Simulation summary

With PBEsol+DMFT, we obtain for HfMnPtRh (No. 216) a largest long-lived d-shell local moment in the paramagnetic state of 3.906 μB and a largest unscreened (instantaneous) d-shell local moment of 4.002 μB.
With PBEsol+SOC, we obtain for FePt2Zn (P4/mmm) a density of states within about 0.2 eV of the Fermi energy of 0.488 states/eV per atom, a largest on-site spin moment of 2.938 μB and a magnitude of the largest atomic orbital magnetic moment of 0.066 μB.
With PET-OMat-S (machine-learned potential), we obtain for InV<sub>4</sub>Cu<sub>3</sub>O<sub>12</sub> (No. 204) a v<sub>L</sub> (polycrystal) of 7.047 km s⁻¹, a polycrystalline transverse sound velocity of 3.280 km s⁻¹ and an elastic Debye temperature θ<sub>D</sub> of 507.4 K.
With AM05, we obtain for LaPtAu<sub>2</sub> (No. 15) (at a pressure of 3 GPa) an atomic volume of 20.5 Å3/atom.
Calculations on Ti<sub>6</sub>CoPd (No. 139) with SevenNet-l3i5 (machine-learned potential) (remark: doubtful: it relaxed to a cell whose proportions differ from the given one's by over 8%) yield a formation energy per atom of -0.27 eV atom⁻¹.
With r2SCAN, we obtain for Ti8SnGeN4O2 (Imm2) a longest O bond length in the first coordination shell of 2.250 Å.
With HSE06+D3(BJ), we obtain for CuOI (No. 33) (remark: without LO-TO splitting) a highest-frequency Γ mode without LO–TO splitting of 710 1/cm.
With PET-MAD-S 1.6 (machine-learned potential), we obtain for SnC (No. 225) an atomic volume of 13.4 Å3/atom.
With LDA, we obtain for BaHfN<sub>2</sub>O<sub>8</sub> (No. 164) an average electron effective mass of 0.71 mₑ.
With PBEsol, we obtain for PtAg<sub>15</sub> (No. 187) a density of states within about 0.4 eV of the Fermi energy of 0.306 states/eV per atom.
Calculations on TiTaMo<sub>5</sub> (No. 42) with rev-vdW-DF2 yield a density of states within about 0.2 eV of the Fermi energy of 0.801 states/eV per atom.
With LDA, we obtain for NbO2 (Fmm2) an atomic volume of 12.0 Å3/atom. Experimentally, NbO2 (I41/a) has a volume of 11.69 Å³/atom (diffraction).